DFT results

Compound  Symmetry  Case  Theory  Remark  Result  lab value
Co$_4$Ga$_2$LaY$_2$  C2/m  +2.25% strain along [001], no Poisson relaxation  r²SCAN  -  average nearest-neighbor distance 2.566 Å; shortest La–X distance (X in the first shell) 2.681 Å; longest La–neighbour distance in the first coordination sphere 2.681 Å  -
niobium monoarsenide  I4$_1$md  -  r²SCAN  -  heat of formation -0.80 eV atom⁻¹  -
LuPdAl  Pnma  -1.5% uniaxial strain along [001]  GGA-PBEsol  -  volume 18.4 Å3/atom  -
PdSi$_2$Zr$_2$  Immm  -  r²SCAN  -  volume 17.0 Å3/atom  -
FePt$_3$  P4/mmm  -  HSE  -  volume 14.6 Å3/atom  FePt3 (Pm-3m): volume 14.42 Å³/atom (diffraction)
As$_4$Ga$_3$P$_2$Sb$_3$  P3m1  -  GGA-PBEsol  -  heat of formation 0.06 eV atom⁻¹  -
rock-salt stannous selenide  -  -  TM  -  volume 26.4 Å3/atom  volume 27.27 Å³/atom (diffraction)
Au$_3$Ni$_4$  I4/mmm  -  r²SCAN  doubtful  heat of formation 0.10 eV atom⁻¹  -
CGd$_2$N$_2$O$_2$  P-3m1  under biaxial strain of -0.75% in the (0001) plane  GGA-PBEsol  doubtful  orientationally averaged effective hole mass (harmonic average) 2.463 m₀  -
kesterite Ag$_2$S$_4$SiZn  -  under biaxial strain of -4.5% in the (001) plane  GGA-PBEsol  -  electron effective mass 0.19 m₀  -
Ga$_2$InRu$_8$Ti$_2$Zn$_3$  I4/mmm  -  r²SCAN  -  reflectance R at λ = 589 nm 42.70 %; refractive index at 589 nm 3.260; 589 nm extinction coefficient 2.147; refractive index at 193 nm 1.506; 193 nm extinction coefficient 2.057  -
body-centered cubic strontium  -  -  WC  -  DOS near E$_F$ (about ±0.2 eV) 1.397 states/eV per atom; average electron speed at the Fermi level 2.581 10⁵ m/s  -
NbSn$_2$Te$_4$  C2/m  -  r²SCAN  -  theoretical density 6.290 g/cm^3; average nearest-neighbor distance 2.890 Å; lattice parameter a 16.10 Å; lattice constant b 4.031 Å; c-axis length 7.672 Å; conventional unit cell angle β 116.9 deg  -
bct Sn  I4/mmm  -  GGA-PBEsol  -  volume 26.2 Å3/atom  volume 29.51 Å³/atom (diffraction)
titanium(IV) oxide(B)  -  ε_[100] = -0.5%, uniaxial  rigid-ion Morse (force field)  doubtful: it relaxed to a cell whose proportions differ from the given one's by over 8%  E$_{strained}$ − E$_{unstrained}$ 0.057 meV per atom; uniaxial stress σ (positive in tension) -0.252 GPa  -
CoSnTe  P2$_1$/c  -  GGA-PBEsol  -  heat of formation -0.26 eV atom⁻¹  -
Al$_4$AsN$_2$Sb  Pmm2  under biaxial strain of -2% in the (100) plane  optB88-vdW  -  DOS near E$_F$ (about ±0.2 eV) 0.258 states/eV per atom  -
tantalum monophosphide  I4$_1$md  -  GGA-PBEsol  -  reflectance R at λ = 589 nm 49.48 %; refractive index at 589 nm 4.288; refractive index at 193 nm 2.467; 193 nm extinction coefficient 2.767  -
CrIrO$_6$Tl  P312  -  r²SCAN  doubtful  volume 11.9 Å3/atom  -
PdPt5  C2/m  at 7.5 GPa  r²SCAN  -  DOS near E$_F$ (about ±0.2 eV) 1.653 states/eV per atom  -
GaHf$_2$N  R3m  -  MACE-MPA-0 (machine-learned potential)  -  bulk modulus 141 GPa  -
Pt2Cu2Zn  R-3m  -  r2SCAN+rVV10  -  heat of formation -0.11 eV atom⁻¹  -
L10 CoPt  P4/mmm  +4.5% biaxial strain in (001), no Poisson relaxation  PBEsol+DMFT  -  maximum long-time d-shell magnetic moment in the paramagnetic phase 1.717 μB; maximum short-time (τ = 0) d-shell moment 1.965 μB; quasi-particle mass in units of the bare band mass 5.325  -
pyrite-type MgSe$_2$  Pa-3  -  DFT-LDA  -  volume 21.9 Å3/atom  -
ordered Na$_2$Li$_2$Hf$_{0.5}$Ti$_{0.5}$O$_4$  P-1  -  r²SCAN  -  calculated electronic band gap 3.26 eV  -
AuBaLaTe$_3$  Cmcm  -  GGA-PBEsol  -  orientationally averaged effective hole mass (harmonic average) 0.288 m₀  -
FeNi$_4$Pt$_4$Ru  P4mm  under biaxial strain of +1.5% in the (110) plane  HSE  doubtful  E$_{strained}$ − E$_{unstrained}$ 2.236 meV per atom; mean in-plane stress σ$_∥$ (positive = tensile) 2.824 GPa  -
Ba4Mg8SnBiAs6  I-42m  -  GAM  -  volume 27.7 Å3/atom  -
AgAl$_5$In  P4/mmm  in the unit cell of AgInGa$_5$  HSE  -  calculated electronic band gap 0.00 eV  -
BBrH$_5$P  Cmc2$_1$  -  r2SCAN+D3(BJ)  -  volume 13.8 Å3/atom  -
Co$_4$Si  I4/m  UUD spin structure  BEEF-vdW  -  DOS near E$_F$ (about ±0.4 eV) 1.706 states/eV per atom; largest atomic spin magnetic moment 0.000 μB  -
ordered Hg$_{0.2}$Mg$_{0.8}$S$_{0.6}$Se$_{0.4}$  Imm2  -  PET-MAD-S 1.6 (machine-learned potential)  -  bulk modulus 53 GPa  -